Hf3ZrO8 [I-42m], -1% biaxial strain in the (001) plane; PBEsol (remark: without LO-TO splitting); highest zone-center phonon frequency: 716 cm-1
ZrPd8 [I4/mmm]; PBEsol (remark: without LO-TO splitting); highest zone-center phonon frequency: 203 cm-1
HfIn2F8 [C2/m, monoclinic]; PET-MAD-S 1.6 (machine-learned potential) (remark: without LO-TO splitting); highest zone-center phonon frequency: 627 cm-1
C2H3N [P2_1/c, monoclinic], P = 3 GPa; PET-OMAD-S+D3(BJ) (machine-learned potential) (remark: without LO-TO splitting); highest zone-center phonon frequency: 3030 cm-1; vs expt.: C2H3N (P21/c) at ambient pressure: highest zone-centre phonon 3000 cm⁻¹ (81 K, infrared transmission)